Computed values

crystal & symmetry & system & theory & average volume per atom [Å3/atom] & expt. \\
\hline
rhombohedral ordered Ta0.6Nb0.4Ir3 & R-3m & - & DFT (r2SCAN) & 15 & - \\
orthorhombic MnPoO3 & Pnma & - & r²SCAN+U & 13 & - \\
CuTiO2(SeO3) & P-1 & - & r²SCAN+rVV10 & 13 & - \\
orthorhombic HfTaN3 (hafnium tantalum nitride) & Pcca & - & DFT (r2SCAN) & 12 & - \\
Ni3MoO6 & R3 & - & r²SCAN+U & 10 & - \\
orthorhombic MoMn2C (molybdenum manganese carbide) & Cmcm & - & DFT-PBEsol & 10 & - \\
Cu3ScO3 & P2221 & - & DFT (r2SCAN) & 12 & - \\
rhombohedral Ni2GaAlS5 (nickel gallium aluminum sulfide) & R3m & - & r²SCAN+rVV10 & 18 & - \\
triclinic RuIrO3 (ruthenium iridium oxide) & P-1 & - & DFT (r2SCAN) & 11 & - \\
cubic Ti3MnC4 (titanium manganese carbide) & Pm-3m & - & DFT (r2SCAN) & 10 & - \\
monoclinic LuNiO2 (lutetium nickel oxide) & P2_1/m & - & r²SCAN+U & 14 & - \\
monoclinic PtInSi2 (platinum indium silicide) & P2_1/m & - & DFT (r2SCAN) & 19 & - \\
HoCCl6 & P-1 & - & r²SCAN+rVV10 & 24 & - \\
orthorhombic Sc5Hf5Si6 (scandium hafnium silicide) & Amm2 & - & DFT (r2SCAN) & 19 & - \\
ZnPtO2 & P3m1 & - & DFT (r2SCAN) & 12 & - \\
trigonal LiMn2F9 (lithium manganese fluoride) & P321 & - & hybrid DFT (HSE06) & 13 & - \\
monoclinic Fe3TaSe5 (iron tantalum selenide) & C2/m & - & r²SCAN+rVV10 & 19 & - \\
Cu3NiO6 & C2/m & - & r²SCAN+U & 11 & - \\
monoclinic B4O5S & C2 & - & r²SCAN+rVV10 & 12 & - \\
K3TlTi2Nb2Te8 & P-3m1 & - & DFT (r2SCAN) & 29 & - \\
spinel ZnCo2O4 & - & spin-unpolarized & hybrid DFT (HSE06) & 9 & - \\
cubic Fe3Al intermetallic & Pm-3n & - & revTPSS & 12 & - \\
rhombohedral CsSmSe2 (cesium samarium selenide) & R-3m & - & r²SCAN+rVV10 & 33 & - \\
Rb2NiAs2 & Cmcm & - & DFT (r2SCAN) & 29 & - \\
orthorhombic MnFe2N3 (manganese iron nitride) & Imm2 & - & DFT (r2SCAN) & 11 & - \\
tetragonal MgMn3Al2Ge2 (magnesium manganese aluminum germanide) & P-4m2 & - & DFT (r2SCAN) & 15 & - \\
Sc2Fe3Sn & P-3m1 & - & DFT (r2SCAN) & 17 & - \\
triclinic Zr2MoO7 (zirconium molybdenum oxide) & P-1 & - & r²SCAN+rVV10 & 12 & - \\
triclinic Fe9(OH)27·5H2O & P1 & - & r²SCAN+U & 8 & - \\
orthorhombic CO2 & Ima2 & - & optB86b-vdW & 13 & CO2 (Pa-3): volume = 14.82 Å³/atom (150 K, diffraction) \\
orthorhombic ScRhCu2 intermetallic & Pma2 & - & DFT (r2SCAN) & 14 & - \\
orthorhombic LaTaCuSi (lanthanum tantalum copper silicide) & Cmcm & - & DFT (r2SCAN) & 20 & - \\